DFT results

Formula, Symmetry, Functional, Remark, Net magnetic moment [μB per atom], measured
hexagonal Laves phase Be2Fe, -, r2SCAN meta-GGA, -, 0.7, saturation moment per atom = 0.65 μB (magnetization)
Ga2Te5, "C2/m, monoclinic", r2SCAN+rVV10, -, 0.0, -
scheelite-type VYO4, -, r2SCANh, -, 0.0, -
AgHg12Cd11O24, C2/m, r2SCANh, the magnetic order is undecided, 0.0, -
BiGdSrBaO6, "P-1, triclinic", r2SCAN meta-GGA, the magnetic order is undecided, 0.0, -
MoI2, "Cmce, orthorhombic", r2SCAN+rVV10, -, 0.0, -
Ag3BO3, "R32, rhombohedral", r2SCAN meta-GGA, -, 0.0, -
Hf6C5Cl, C2/m, r2SCAN meta-GGA, -, 0.0, -
Mo11W12SnO48, "Cmmm, orthorhombic", r2SCAN+U, -, 0.6, -
KPrSiSe4, P21, r2SCAN meta-GGA, 4f moments left out, 0.0, -
melilite-type CdBa2Ge2O7, -, r2SCAN+rVV10, -, 0.0, -
YCu3Cr4O12, Im-3, r2SCAN+rVV10, -, 0.0, -
Ga2Ag3Ba, "P6/mmm, hexagonal", r2SCAN meta-GGA, -, 0.0, -
Ag2SrSe2, "P-3m1, trigonal", r2SCAN meta-GGA, -, 0.0, -
Au15Ag20Ti, "Pmm2, orthorhombic", DFT (PBEsol), -, 0.0, -
Ti5HfZn4O16, "Cm, monoclinic", r2SCANh, -, 0.0, -
Al3CoO6, "R3, rhombohedral", r2SCAN+U, -, 0.0, -
VKO3, "Pbcm, orthorhombic", r2SCAN meta-GGA, -, 0.0, -
InBe15Ge16P32, "P-4, tetragonal", HSE06 hybrid DFT, -, 0.0, -
In4GeS4, Pa-3, HSEsol, -, 0.0, -
GaSrH5, "Pnma, orthorhombic", r2SCAN meta-GGA, -, 0.0, -
Al2GaN3, "Cm, monoclinic", HSE06 hybrid DFT, -, 0.0, -
Hf5Ge2Si2, Cmce, r2SCAN meta-GGA, -, 0.0, -
pyrochlore Ru2Lu2O7, -, r2SCAN+U, the magnetic order is undecided, 0.0, -